DFT results

| Compound | Symmetry | System | Functional | Remark | Result | experimental value |
|---|---|---|---|---|---|---|
| tetragonal YCuP2 | I-4m2 | - | r²SCAN | - | D(E) averaged from about 0.2 eV below to about 0.2 eV above E_F 0.208 states/eV per atom | - |
| cubic Hg3Te2I2 | I2_13 | - | MS1 | - | cell volume per atom 37.9 A^3/atom | Hg3Te2I2 (C2/c): volume = 34.77 Å³/atom (diffraction) |
| NbVO5 | Ama2 | +3.6% biaxial strain in the (001) plane | r2SCAN+D3(BJ)-ATM | without LO-TO splitting | maximum zone-center phonon frequency (no LO-TO splitting) 1048 cm-1 | - |
| cubic Ca6Ge2O | Fm-3m | cell parameters taken from Ca6Sn2O | SG4 | - | computed E_g 0.28 eV | - |
| orthorhombic ordered Sn0.5Si0.5O2 | Cmmm | shear strain of +4.5% between the [001] and [010] directions | LDA (VWN) | - | computed E_g 2.12 eV | - |
| rhombohedral Ga5N2PAs2 | R3m | - | GGA-PBEsol | - | D(E) averaged from about 0.2 eV below to about 0.2 eV above E_F 0.083 states/eV per atom | - |
| monoclinic WO3 | P2_1/c | under uniaxial strain of +3% in the [010] direction | GGA-PBEsol | doubtful: the cells may differ in a second way, such as a distortion that only some of them made, so their differences needn't come from the stated change | lowest zone-centre optic mode frequency (negative when imaginary) -31.66 cm-1 | - |
| tetragonal Li2GeMoN4 | I-4 | ε_biax = -1% in the (001) plane | GGA-PBEsol | - | cell volume per atom 11.6 A^3/atom | - |
| Ge3Se2Te | C2/c | - | r²SCAN | - | ΔE_f -0.07 eV atom⁻¹ | - |
| Sr2CaS3 | P-3m1 | - | r²SCAN | - | ΔE_f -2.45 eV atom⁻¹ | - |
| tetragonal WNi4 | I4/mmm | - | GGA-PBEsol | - | ΔE_f 0.04 eV atom⁻¹ | - |
| orthorhombic Sr3SSe2 | Immm | - | GGA-PBEsol | doubtful | electron band mass 0.38 m_0 | - |
| trigonal SrCaNI | P-3m1 | - | GGA-PBEsol | doubtful | direction-averaged hole mass m_h (harmonic mean) 3.941 m_0 | - |
| Na2AuCuTe2 | P-6m2 | - | MACE-MPA-0 (machine-learned potential) | without LO-TO splitting | maximum zone-center phonon frequency (no LO-TO splitting) 172 cm-1 | - |
| trigonal La3SbBi2 | P-3m1 | - | DFT-LDA | - | bulk modulus B_0 58 GPa | - |
| tetragonal Cs2GeCl4Br2 | I4/mmm | - | MS-PBEl | - | ΔE_f -1.34 eV atom⁻¹ | - |
| tetragonal CuHg2AlTe4 | I-42m | - | MACE-MPA-0 (machine-learned potential) | - | elastic stiffness constant C44 21.68 GPa; Poisson's ratio from the Hill-averaged bulk and shear moduli 0.329; polycrystalline longitudinal sound velocity 3.082 km s⁻¹; polycrystalline transverse sound velocity 1.555 km s⁻¹; Debye temperature (elastic) 162.3 K | - |
| tetragonal Zr4AgGa | I422 | under uniaxial strain of -2.4% in the [100] direction | GGA-PBEsol | - | cell volume per atom 20.0 A^3/atom | - |
| tetragonal V2Te | I4/mmm | - | PET-OMat-S (machine-learned potential) | - | bulk modulus B_0 116 GPa | - |
| Pd3Cu | Pmmm | - | GGA-PBEsol | - | bulk modulus B_0 194 GPa | - |
| cubic ordered Al0.75In0.25Se | Pm-3m | - | HSE | - | cell volume per atom 21.4 A^3/atom | - |
| orthorhombic Ag2ZnIn | Fmmm | - | rev-vdW-DF2 | - | D(E) averaged from about 0.4 eV below to about 0.4 eV above E_F 0.294 states/eV per atom | - |
| rhombohedral MgBeZn2Te4 | R3m | ε_biax = -1.6% in the (10-10) plane | r2SCAN+D4 | - | cell volume per atom 27.4 A^3/atom | - |
| monoclinic SrMgYWO6 | Cm | - | GGA-PBEsol | - | bulk modulus B_0 153 GPa | - |
| AlB2-type HfB2 | P6/mmm | - | rVV10 | - | cell volume per atom 10.0 A^3/atom | volume = 9.90 Å³/atom (diffraction) |
| Ga3Al3P2Sb4 | P3m1 | - | HSE | - | cell volume per atom 26.2 A^3/atom | - |
| tetragonal Cd2SiS4 | I-42m | under uniaxial strain of +1% in the [100] direction | r2SCANh | - | computed E_g 3.20 eV | - |
| trigonal Ga4P2AsSb | P3m1 | - | GFN1-xTB (tight binding) | - | cell volume per atom 24.4 A^3/atom | - |
| AuGaTe2 | I-42d | on the lattice of AuAlTe2 | r²SCAN | - | computed E_g 0.00 eV | - |
| tetragonal Y2CuIn | P4/mmm | - | BEEF-vdW | - | D(E) averaged from about 0.2 eV below to about 0.2 eV above E_F 0.899 states/eV per atom | - |
| tetragonal Pd4CuIn3 | P4/mmm | cell parameters taken from Pd4CuAl3 | GGA-PBEsol | - | ρ(300 K) 4.8 micro-ohm cm | - |
| rhombohedral Cd3MgS2Te2 | R3m | - | r²SCAN | - | direction-averaged hole mass m_h (harmonic mean) 0.320 m_0 | - |